DFT results

We ran DFT (r2SCAN) on hexagonal Mn₃Ir₄Ga intermetallic (P6̄m2) and found that its density is 14.85 g/cm³, its energy relative to the most stable decomposition products is 126 meV atom⁻¹, its cohesive energy (E_coh) is 5.49 eV per atom and its Fermi-level density of states is 0.45 per eV per atom.
We ran DFT (r2SCAN) on orthorhombic Nb₃Mn₆GaGe₂ (niobium manganese gallium germanide) (Immm) and found that its volume per atom is 14.8 Å^3/atom.
We ran DFT (r2SCAN) on HfMn2Be3 (P6/mmm) and found that its enthalpy of formation is -0.09 eV per atom.
When monoclinic Na₂Fe₃Si₃ (sodium iron silicide) (P2₁/m) is calculated with DFT (r2SCAN), the volume per atom is 16.1 Å^3/atom.
When tetragonal SrMnGe (strontium manganese germanide) (P4/nmm) is calculated with DFT (r2SCAN), the modulus of elasticity in shear is 31 GPa and the E-modulus is 71 GPa.
We ran DFT (r2SCAN) on orthorhombic ScGa₂N₃ (scandium gallium nitride) (Imm2) and found that its density is 5.34 g/cm³, its energy relative to the most stable decomposition products is 267 meV atom⁻¹ and its cohesive energy (E_coh) is 4.91 eV per atom.
When tetragonal CdNaOF (P4/mmm) is calculated with DFT (r2SCAN), the enthalpy of formation is -2.04 eV per atom.
When FeAl2Si (Cmcm) is calculated with a learned potential, on a structure that the potential relaxed and DFT didn't, the MLIP-relaxed volume (no DFT relaxation) is 13.49 Å^3/atom, the E_f (MLIP energy and geometry, not DFT-relaxed) is -0.125 eV per atom and the MLP-predicted formation energy with respect to competing phases for a structure relaxed by the MLP only, without DFT is 156 meV atom⁻¹.
We ran DFT (r2SCAN) on TaFe2Rh (P4/nmm) and found that its volume per atom is 13.7 Å^3/atom.
When monoclinic Co₂NbSi (cobalt niobium silicide) (P2₁/m) is calculated with DFT (r2SCAN), the enthalpy of formation is -0.44 eV per atom.
We ran hybrid DFT (HSE06) on Bi2Zn2Mn3In4Te8 (Pmm2) and found that its computed band gap is 0.75 eV.
We ran r2SCAN+rVV10 on trigonal AgSbTe (P3̄m1) and found that its density is 7.08 g/cm³, its energy relative to the most stable decomposition products is 37 meV atom⁻¹, its cohesive energy (E_coh) is 2.86 eV per atom and its Fermi-level density of states is 0.03 per eV per atom.
In experiments on SnZnO3 (R-3), the optical gap is 3.7 eV (at an unstated temperature, by optical absorption). We ran hybrid DFT (HSE06) on ilmenite SnZnO₃ and found that its computed band gap is 3.36 eV.
When orthorhombic Zr₆SnSi₂ (zirconium tin silicide) (Pnma) is calculated with DFT (r2SCAN) (remark: the magnetic order is undecided), the maximum on-site magnetic moment is 0.37 μB, the μ_0M is 0.10 T, the absolute spin polarisation at the Fermi level is 4 % and the ferromagnetic stabilization energy relative to the lowest competing magnetic order is 1 meV per magnetic atom.
Experimentally, MgGa2 (phase not stated) has a formation enthalpy of -34.2 kJ/mol (referred to solid Mg and solid Ga). When MgGa2 (Immm) (no spin) is calculated with DFT (r2SCAN), the enthalpy of formation is -0.04 eV per atom.
When Au5SbS4 (Cc) is calculated with r2SCAN+rVV10, the density is 9.04 g/cm³, the energy relative to the most stable decomposition products is 33 meV atom⁻¹ and the cohesive energy (E_coh) is 3.51 eV per atom.
Experimentally, MgSiO3 (bridgmanite (perovskite)) has a shear modulus of 175 GPa (polycrystal, 298 K, Brillouin scattering). Experimentally, MgSiO3 (phase not stated) has a Young's modulus of 90 GPa (ceramic). When MgSiO3 (C2/c) is calculated with DFT (r2SCAN), the modulus of elasticity in shear is 50 GPa and the E-modulus is 130 GPa.
When cubic ordered Cs₀.₅Li₀.₅Ge (Fd3̄m) is calculated with DFT (r2SCAN), the volume per atom is 31.4 Å^3/atom.
When monoclinic LaSc₃O₆ (lanthanum scandium oxide) (P2₁/c) is calculated with DFT (r2SCAN), the energy relative to the most stable decomposition products is 41 meV atom⁻¹.
We ran DFT-LDA on orthorhombic YPtGe (yttrium platinum germanide) (Pnma) and found that its modulus of elasticity in shear is 62 GPa and its E-modulus is 164 GPa.
We ran r2SCAN+DMFT at 600 K with a fixed double counting, paramagnetic on rhombohedral NbMn₃Ir₅ intermetallic (R3) (double counting: fixed, kelvin: 600) and found that its DMFT bandgap E_g in the PM phase is 0.0 eV and its largest single-axis instantaneous local moment from dynamical mean-field theory is 3.19 μB.
We ran DFT (r2SCAN) on tetragonal GaZn₂CuNi₃Ta (P4/nmm) and found that its modulus of elasticity in shear is 52.7 GPa and its E-modulus is 144 GPa.
When GaNbO2 (P-6m2) is calculated with DFT (r2SCAN), the volume per atom is 12.2 Å^3/atom.
We ran DFT (r2SCAN) on hexagonal TiTaFe₆ intermetallic (P6̄m2) and found that its density is 9.04 g/cm³, its cohesive energy (E_coh) is 5.00 eV per atom and its Fermi-level density of states is 0.74 per eV per atom.
When MoN4 (P312) is calculated with DFT (r2SCAN) (remark: the magnetic order is undecided), the maximum on-site magnetic moment is 0.51 μB, the μ_0M is 0.19 T, the absolute spin polarisation at the Fermi level is 54 % and the ferromagnetic stabilization energy relative to the lowest competing magnetic order is 0.0 meV per magnetic atom.
When Ta3Re2C3 (I4/mmm) is calculated with DFT (r2SCAN), the modulus of elasticity in shear is 212 GPa and the E-modulus is 529 GPa.
When tetragonal W₂FeB₂ (tungsten iron boride) (P4/mbm) is calculated with DFT (r2SCAN), the density is 14.06 g/cm³, the cohesive energy (E_coh) is 6.97 eV per atom and the Fermi-level density of states is 0.354 per eV per atom.
We ran DFT (r2SCAN) on FeCo2Pd2Pt (Cmmm) and found that its maximum on-site magnetic moment is 3.35 μB, its μ_0M is 1.20 T, its absolute spin polarisation at the Fermi level is 54 % and its ferromagnetic stabilization energy relative to the lowest competing magnetic order is 54 meV per magnetic atom.
We ran DFT (r2SCAN) on tetragonal MnCoAl₂ intermetallic (P4/mmm) and found that its maximum on-site magnetic moment is 2.90 μB, its μ_0M is 0.47 T, its absolute spin polarisation at the Fermi level is 48 % and its ferromagnetic stabilization energy relative to the lowest competing magnetic order is 93 meV per magnetic atom.
We ran r2SCAN+rVV10 on BiMg3O5 (P1) and found that its net spin moment is 0.00 μB per atom.
We ran r2SCAN+U on rhombohedral Li₂CoCrO₄ (lithium cobalt chromium oxide) (R3̄m) and found that its volume per atom is 8.3 Å^3/atom.
In experiments on LiSbO3 (Pnna), the volume is 10.78 Å³/atom (diffraction). We ran the RPA on the volume (on r2SCAN's orbitals) on orthorhombic LiSbO₃ (Pnna) and found that its RPA equilibrium volume is 10.76 Å^3/atom.